Compound; Symmetry; System; Functional; Remark; Calculated direct band gap [eV]; observed
HgSO4; F-43m, cubic; -; GW (G0W0@PBEsol); -; 4.779; -
ordered Cd0.5Zn0.5Te; P3m1, trigonal; -; GW (G0W0@PBE); -; 1.615; -
chalcopyrite MgSiAs2; -; -; HSE06@PBE; -; 1.753; optical gap = 1.83 eV (at an unstated temperature)
CdF2; P6222, hexagonal; -; HSE06@PBE; -; 5.785; CdF2 (Fm-3m): smallest direct gap = 8.4 eV
YGaN2; Cm, monoclinic; on the lattice of InGaN2; DFT (r2SCAN); -; 2.467; -
Ba2S3; I41md; +4.5% uniaxial strain along [001], other dimensions held; HSE06@PBE; -; 2.605; -
CuTaS3; Pnma, orthorhombic; +2% biaxial strain in the (001) plane, other dimensions held; DFT (PBEsol); -; 0.508; CuTaS3 (Pnma): optical gap = 1.0 eV (roughly, at an unstated temperature, by diffuse reflectance, on a powder)
ordered Si0.5Ge0.5; Pmma, orthorhombic; +2% biaxial strain in the (010) plane; HSEsol; -; 0.901; -
InSc5N6; Cm; -; DFT (LDA); -; 1.773; -
MgHgSe2; R3m; -1.6% biaxial strain in the (0001) plane; DFT (PBE); -; 0.225; -
Zn3P2O8; C2/c, monoclinic; -; HSE06@PBE; -; 5.307; -
orthorhombic SiS2; -; -; PBE0; -; 4.746; -
cubic perovskite PbHfO3; -; at 16 GPa; HSE06@PBE; -; 3.506; PbHfO3 (perovskite, Pbam) at ambient pressure: band gap = 3.4 eV (optical measurement)
Ge2SiN4; Cc; -2% uniaxial strain along [010]; hybrid DFT (HSE06); -; 4.387; -
AlB3As4; Pmm2, orthorhombic; -; r2SCAN+D3(BJ); -; 0.467; -
SiSn; P63mc; +0.5% biaxial strain in the (0001) plane; DFT (LDA); doubtful: the gap is so narrow that the bands may be crossed or inverted; 0.050; -